{"formula": "Hg3 S1 Te3 Zn1", "sg": "R3m, rhombohedral", "case": "+2.4% biaxial strain in the (11-20) plane", "xc": "PBEsol", "total energy per atom referenced to zero strain [meV per atom]": 7.593, "mean in-plane stress σ∥ (positive = tensile) [GPa]": 1.701}
{"formula": "bct elemental silicon", "sg": "I4/mmm, tetragonal", "case": "+1.5% uniaxial strain along [001]", "xc": "CHGNet 0.3.0 (machine-learned potential)", "total energy per atom referenced to zero strain [meV per atom]": 1.553, "σ (uniaxial, tension positive) [GPa]": 1.380}
{"formula": "N4 Sr2 Ti1 Zr1", "sg": "P4mm, tetragonal", "xc": "r²SCAN", "lowest ω_opt(Γ) (< 0 if imaginary) [cm^-1]": 103.4}
{"formula": "Ca2 F2 Fe1 O2", "sg": "I4/mmm, tetragonal", "xc": "HSE03", "remark": "without LO-TO splitting", "ω_max(Γ) [cm^-1]": 584}
{"formula": "Ru3 Ta1", "sg": "P6_3/mmc, hexagonal", "xc": "PBEsol", "remark": "without LO-TO splitting", "ω_max(Γ) [cm^-1]": 230}
{"formula": "Al2Cu", "sg": "Pmmm", "xc": "PBEsol", "DOS within ~0.2 eV of EF [states/eV per atom]": 0.306, "orientationally averaged unscreened plasma frequency [eV]": 8.668, "direction-averaged ρλ [10⁻¹⁶ Ω m²]": 8.013}
{"formula": "ordered PbS0.8Te0.2", "sg": "R-3m, rhombohedral", "case": "+2% biaxial strain in the (11-20) plane", "xc": "r2SCAN+rVV10", "total energy per atom referenced to zero strain [meV per atom]": 6.817, "mean in-plane stress σ∥ (positive = tensile) [GPa]": 1.920}
{"formula": "B2Al4Sb5As", "sg": "P3m1", "xc": "PET-OMAD-S (machine-learned potential)", "volume per atom [Å³/atom]": 24.1}
{"formula": "In2 N4 Sc1 Y1", "sg": "R3m, rhombohedral", "xc": "MACE-MPA-0 (machine-learned potential)", "formation energy per atom [eV per atom]": -0.75}
{"formula": "purple gold (AuAl2)", "xc": "SCAN", "volume per atom [Å³/atom]": 17.8, "observed": "volume 18.00 Å³/atom (diffraction)"}
{"formula": "Sb3 Te2", "sg": "R-3m, rhombohedral", "xc": "HSE06", "calculated E_gap [eV]": 0.00}
{"formula": "Hf2Si", "sg": "P63/mmc", "xc": "r²SCAN", "volume per atom [Å³/atom]": 18.2}
{"formula": "ordered Hg0.5Zn0.5Se", "sg": "I-42d, tetragonal", "xc": "PBEsol", "polycrystalline shear modulus in the Voigt-Reuss-Hill approximation [GPa]": 20.51, "Young's modulus (Voigt–Reuss–Hill average) [GPa]": 55.03, "second-order elastic constant C11 [GPa]": 74.63, "second-order elastic constant C12 [GPa]": 50.13, "second-order elastic constant C13 [GPa]": 49.49, "second-order elastic constant C33 [GPa]": 72.19}
{"formula": "In3Al2As2NP2", "sg": "Cm", "xc": "PET-OMAD-S (machine-learned potential)", "volume per atom [Å³/atom]": 21.7}
{"formula": "Ag1 Al1 In1 Mg1", "sg": "Cm, monoclinic", "xc": "PBEsol+D3", "DOS within ~0.2 eV of EF [states/eV per atom]": 0.266, "mean magnitude of the group velocity on the Fermi surface [10⁵ m/s]": 10.21}
{"formula": "Bi2 Br1 O4 Sc1", "sg": "P4/mmm, tetragonal", "xc": "PET-MAD-S 1.6 (machine-learned potential)", "remark": "without LO-TO splitting", "ω_max(Γ) [cm^-1]": 564}
{"formula": "CuIn2PSe2", "sg": "I-4m2", "case": "at 8 GPa", "xc": "GW (G₀W₀@HSE06)", "calculated E_gap [eV]": 0.89}
{"formula": "Al1 As2 Bi2 Ga3", "sg": "Cmm2, orthorhombic", "xc": "r2SCAN+rVV10", "volume per atom [Å³/atom]": 26.8}
{"formula": "Al3 Bi4 Ga1 O12", "sg": "P-1, triclinic", "case": "on the lattice of Y4Al3GaO12", "xc": "r²SCAN", "remark": "without LO-TO splitting", "ω_max(Γ) [cm^-1]": 777}
{"formula": "Ga1 Hg1 Se1", "sg": "P-6m2, hexagonal", "xc": "LDA", "formation energy per atom [eV per atom]": -0.24}
{"formula": "cinnabar-type cadmium(II) telluride", "xc": "DD-RSH-CAM", "calculated smallest valence-to-conduction band gap at the same k-point [eV]": 1.055, "observed": "CdTe (zinc blende, F-43m): band gap 1.5 eV"}
{"formula": "Au1 C4 N4 Rb3", "sg": "R3c, rhombohedral", "case": "on the lattice of K3AuC4N4", "xc": "r²SCAN", "average distance from each atom to its closest neighbor [Å]": 1.673, "Rb-site bond length averaged over the 8 nearest neighbours [Å]": 3.038}
{"formula": "LiTiZnGa", "sg": "Pmmm", "xc": "vdW-DF-cx", "volume per atom [Å³/atom]": 14.9}
{"formula": "ZnAl2Se4", "sg": "I-42m", "xc": "HISS", "calculated E_gap [eV]": 3.62, "observed": "ZnAl2Se4 (I-4): band gap 3.68 eV (single crystal, 10 K, direct, from A exciton series limit, E||c, excitonic reflection spectra)"}
{"formula": "K2NaInI4", "sg": "P2/m", "xc": "PBEsol", "static relative permittivity": 8.9}
{"formula": "Cu1 Hf1 Ni1 Pt1", "sg": "Pmmm, orthorhombic", "xc": "LDA", "DOS within ~0.2 eV of EF [states/eV per atom]": 0.745, "mean magnitude of the group velocity on the Fermi surface [10⁵ m/s]": 3.068}
{"formula": "Br5 Cl1 Cs2 Li4", "sg": "I-42m, tetragonal", "xc": "r²SCAN", "remark": "doubtful", "mh* (harmonic average over directions) [m₀]": 1.899}
{"formula": "Mg1 O3 Zn2", "sg": "P31m, trigonal", "xc": "PBEsol", "calculated smallest valence-to-conduction band gap at the same k-point [eV]": 1.442, "observed": "Mg1 O3 Zn2 (alloy, P63mc): band gap 3.99 eV (film, optical transmission)"}
{"formula": "Mo2 N3 Ti1 Zr6", "sg": "C2/m, monoclinic", "xc": "PBEsol", "formation energy per atom [eV per atom]": -0.86}
{"formula": "Ge1 Mg1 O8 P2", "sg": "C2/m, monoclinic", "case": "-2% uniaxial strain along [001]", "xc": "LDA", "total energy per atom referenced to zero strain [meV per atom]": 1.642, "σ (uniaxial, tension positive) [GPa]": -2.654}
{"formula": "Os1 Te1 Ti1", "sg": "F-43m, cubic", "xc": "r²SCAN", "volume per atom [Å³/atom]": 19.3}
{"formula": "C1 Hf3 Sn1", "sg": "Pm-3m, cubic", "xc": "HSE06", "calculated E_gap [eV]": 0.00}